formula & symmetry & system & observed & theory & result \\
\hline
BiNa$_2$H & I4mm, No. 107 & - & - & hybrid DFT (HSE06) & calculated lowest direct bandgap 0.996 eV \\
Al$_2$In$_2$P$_3$Sb & R3m, No. 160 & +2% biaxial strain in the (11-20) plane & - & evGW@r2SCAN & calculated lowest direct bandgap 1.117 eV \\
GaBNP & Pmc2$_1$, No. 26 & -3.6% uniaxial strain along [100], other dimensions held & - & HSEsol & calculated lowest direct bandgap 1.415 eV \\
K2NiCl4 & P4/mmm & - & - & DFT-LDA & calculated lowest direct bandgap 0.653 eV \\
LaAgOSe & P4/nmm & - & - & DFT (PBEsol) & calculated lowest direct bandgap 1.197 eV \\
CdI2-type silicon disulfide & P-3m1, No. 164 & +0.5% uniaxial strain along [11-20] & - & r2SCAN0 & calculated lowest direct bandgap 3.860 eV \\
ZrAuIn & F-43m & - & - & hybrid DFT (HSE06) & calculated lowest direct bandgap 0.883 eV \\
TlAlPAs & Cm & - & - & HISS+SOC & calculated lowest direct bandgap 1.171 eV \\
rhombohedral lanthanum gallate & - & +1.2% biaxial strain in the (0001) plane & unstrained LaGaO3 (Pnma): band gap 4.4 eV & TASK & calculated lowest direct bandgap 5.272 eV \\
Pb3SnSeTe3 & P4/mmm & +3% biaxial strain in the (001) plane & - & GAM & calculated lowest direct bandgap 0.345 eV \\
LuNaO$_2$ & P6$_3$/mmc, No. 194 & +2% uniaxial strain along [1-100], other dimensions held & - & DFT (r2SCAN) & calculated lowest direct bandgap 3.959 eV \\
wurtzite ZnS & P63mc & +4.5% shear strain between [0001] and [11-20] & unstrained ZnS (2H, P63mc): band gap 3.91 eV (2 K, gap at Gamma) & DFT (PBEsol) & calculated lowest direct bandgap 2.087 eV \\
ordered Mg$_{0.8}$Zn$_{0.2}$O & R-3m, No. 166 & at 6 GPa & - & DD-PBE0 & calculated lowest direct bandgap 6.770 eV \\
B4P2AsSb & R3m & - & - & PBEsol+D3(BJ) & calculated lowest direct bandgap 1.822 eV \\
RhKO$_2$ & R3m, No. 160 & - & - & hybrid DFT (HSE06) & calculated lowest direct bandgap 3.545 eV \\
MgCd2SeSTe & Cm & +1% biaxial strain in the (001) plane & - & r2SCAN+SOC & calculated lowest direct bandgap 1.434 eV \\
NaKTeBr$_6$ & P312, No. 149 & - & - & B3PW91 & calculated lowest direct bandgap 3.726 eV \\
MgCd2HgTe4 & P-42m & at 2 GPa & - & HISS & calculated lowest direct bandgap 1.929 eV \\
Zn$_5$CdS$_3$Te$_3$ & P3m1, No. 156 & - & - & sX-LDA & calculated lowest direct bandgap 0.268 eV \\
Zn$_2$MgS$_3$ & P3m1, No. 156 & +0.5% biaxial strain in the (0001) plane & - & DD-r2SCANH & calculated lowest direct bandgap 4.145 eV \\
Ba$_6$S$_5$Te & C2/m, No. 12 & +2.25% shear strain between [001] and [010] & - & TASK & calculated lowest direct bandgap 3.527 eV \\
HgLiBr$_3$ & C2/m, No. 12 & -1% biaxial strain in the (001) plane & - & HSE06+D3(BJ) & calculated lowest direct bandgap 3.031 eV; strain energy E$_s$ 0.524 meV atom⁻¹; mean in-plane stress (negative in compression) -0.308 GPa \\
moganite (SiO2) & C2/c & +3% biaxial strain in the (100) plane & unstrained SiO2 (P42/mnm): optical gap 8.75 eV (single crystal, 290 K, optical absorption threshold) & r2SCAN+rVV10 & calculated lowest direct bandgap 6.654 eV \\
CdCu$_2$SiS$_4$ & Pmn2$_1$, No. 31 & - & band gap 2.45 eV (orthorhombic) & M05-2X & calculated lowest direct bandgap 5.049 eV \\
antifluorite magnesium silicide & - & +1% biaxial strain in the (110) plane & unstrained Mg2Si (Fm-3m): smallest direct gap 2.17 eV & r2SCAN0 & calculated lowest direct bandgap 3.373 eV \\
Rb2KTlI4 & P2/m & -2.4% uniaxial strain along [100] & - & hybrid DFT (HSE06) & calculated lowest direct bandgap 4.284 eV \\
CsBiIn2Br6 & R3 & - & - & GW (G0W0 from r2SCAN) & calculated lowest direct bandgap 4.157 eV \\
ScAuS$_2$ & R-3m, No. 166 & on the lattice of AuAlS2 & - & DFT-LDA & calculated lowest direct bandgap 1.051 eV \\
Zn$_2$LiNaK$_2$Se$_4$ & C222, No. 21 & on the lattice of K2NaLiZn2Te4 & - & TASK & calculated lowest direct bandgap 2.825 eV \\
Ca2CdZnTe4 & I-4 & - & - & hybrid DFT (HSE06) & calculated lowest direct bandgap 2.811 eV \\
GaAlB2N4 & R3m & -0.5% biaxial strain in the (0001) plane & - & DSH & calculated lowest direct bandgap 5.711 eV \\
Al$_2$GaN$_3$ & P3m1, No. 156 & -1% uniaxial strain along [0001] & Al2GaN3 (alloy, P63mc): band gap 4.87 eV (film, optical transmittance and reflectance) & hybrid DFT (HSE06) & calculated lowest direct bandgap 4.437 eV \\